Computed values

Pb3CdSe4 (I4/mmm), at 2 GPa
functional: PET-OMAD-S (machine-learned potential)
atomic volume: 26.0 Å³/atom

triclinic Li2C2N2SeS (P1, no. 1), 56% unlike-species pairs, P1 ordering
functional: PBEsol
remark: doubtful: the cell isn't fully relaxed
formation energy: -0.28 eV/atom

tetragonal FeGeO2 (P4/nmm, no. 129), using the SnGeO2 cell parameters
functional: HSE06
calculated energy gap: 1.42 eV

trigonal Cd2Cu4S5Se (P3m1, no. 156)
functional: r2SCAN
calculated energy gap: 0.00 eV

cubic MoCl3 (Pm-3m, no. 221), under 1.5 GPa
functional: PBEsol
atomic volume: 25.8 Å³/atom
measured: MoCl3 (C2/c) at ambient pressure: volume 22.32 Å³/atom (diffraction)

hexagonal Sc6AgTeSe (P-62m, no. 189)
functional: PBEsol
atomic volume: 20.9 Å³/atom

scheelite SrWO4 (I4_1/a, no. 88), strained +1.5% in shear between [001] and [100]
functional: mBJ
remark: doubtful
harmonic average of the effective mass of holes over crystal directions: 3.008 m₀

orthorhombic Mn4FeCoAl6 (Amm2, no. 38)
functional: PET-OMat-S (machine-learned potential)
Hill-averaged shear modulus GH: 60.55 GPa
Young's modulus E in the Hill approximation: 159.7 GPa
Poisson's ratio (Voigt–Reuss–Hill average): 0.318
longitudinal acoustic velocity (polycrystalline average): 6.409 km s⁻¹
S-wave velocity of the polycrystalline material: 3.308 km s⁻¹
θD from the mean sound velocity: 476.2 K

rhombohedral YRhH6 (R-3m, no. 166)
functional: PET-OMat-S (machine-learned potential)
atomic volume: 8.3 Å³/atom

orthorhombic CoMnO2F2 (Cmmm, no. 65), using the CrMnO2F2 cell parameters
functional: HSE06
remark: doubtful
calculated energy gap: 0.47 eV

trigonal SrPb2Te3 (P-3m1, no. 164)
functional: PBEsol
calculated minimum direct band gap: 1.087 eV

orthorhombic NiIr2Cu3 (Pmmm, no. 47)
functional: HSE06
lowest optical phonon frequency at Γ (imaginary shown as negative): 73.84 cm⁻¹

Zr2MnIr2RuAl2 (P-4m2)
functional: r2SCAN
remark: doubtful
formation energy: -0.81 eV/atom

Pb2Cd2S3Te (Amm2)
functional: AM05
atomic volume: 30.2 Å³/atom

hexagonal Fe4PtNi (P6/mmm, no. 191), ε_biax = +2% in the (0001) plane, all other strains zero
functional: PET-OMat-S (machine-learned potential)
strain energy per atom: 11.73 meV atom⁻¹
direction-averaged in-plane stress σip (positive for tension): 3.120 GPa

tetragonal Ba2MgCdAs4 (I-4m2, no. 119)
functional: LAK
remark: doubtful: it includes the strain energy of another functional's geometry
formation energy: -0.77 eV/atom

Co8PtIr (P3m1)
functional: SevenNet-0 (machine-learned potential)
atomic volume: 12.0 Å³/atom

Ni3Se4 (R-3m), on the lattice of Pt3Se4
functional: PBEsol+DMFT
max. long-lived d moment (PM state): 0.110 Bohr magnetons
largest unscreened (instantaneous) d-shell local moment: 1.089 Bohr magnetons
quasiparticle mass renormalisation: 1.289

monoclinic C8H6S2 (P2_1/c, no. 14), [001] axis strained by +1.5%, remaining dimensions unchanged
functional: r2SCAN+D3(BJ)
remark: doubtful
CBM effective mass: 2.96 m₀

LaTlS2 (R-3m)
functional: optB88-vdW
atomic volume: 29.6 Å³/atom

hexagonal TaCu5 (P-62m, no. 189)
functional: ADP (force field)
remark: doubtful: it relaxed to a cell whose proportions differ from the given one's by over 8%
θD from the mean sound velocity: 342.3 K

Co4PtFe (Pmm2)
functional: SevenNet-0 (machine-learned potential)
remark: without LO-TO splitting
highest optical phonon frequency at Γ: 247 cm⁻¹

tetragonal Fe7Al (I4/mmm, no. 139)
functional: PBEsol
unit-cell edge length a: 3.956 Å
lattice parameter c: 11.32 Å
theoretical density: 7.837 g cm⁻³
mean nearest-neighbor separation: 2.409 Å
minimum first-shell coordination distance d_min of Fe: 2.390 Å
longest center-to-vertex distance in the Fe coordination polyhedron: 2.948 Å

tetragonal GeSe2 (I-42d, no. 122)
functional: LAK
CBM effective mass: 0.71 m₀

monoclinic Ca5Pt4 (C2/m, no. 12)
functional: PBEsol
formation energy: -0.78 eV/atom

Nb6MoOs (Pmmm)
functional: HSE06
mean density of states in a window of roughly ±0.2 eV centred on EF: 0.544 states/eV per atom

orthorhombic ZnGa2O4 (Cmcm, no. 63)
functional: PBEsol
atomic volume: 9.5 Å³/atom

monoclinic Mo3VSe4Te4 (Pm, no. 6), uniaxial strain ∥ [010]: -3%
functional: OFR2
mean density of states in a window of roughly ±0.4 eV centred on EF: 0.403 states/eV per atom

triclinic As4SeO7 (P-1, no. 2)
functional: r2SCAN+D3(BJ)
unit-cell edge length a: 6.814 Å
lattice parameter b: 7.322 Å
lattice parameter c: 8.559 Å
theoretical density: 4.027 g cm⁻³
mean nearest-neighbor separation: 1.768 Å

BeGa2Te4 (I-4), -1% biaxial strain in the (001) plane
functional: PBEsol+D3(BJ)
harmonic average of the effective mass of holes over crystal directions: 0.226 m₀

monoclinic CsRbK2Cl4 (P2/m, no. 10)
functional: WC
atomic volume: 34.4 Å³/atom

Mg3CdF8 (Cmmm)
functional: PBEsol
lowest optical phonon frequency at Γ (imaginary shown as negative): 63.88 cm⁻¹
mean clamped-ion dielectric constant: 2.161
zero-frequency electronic refractive index (directional average): 1.470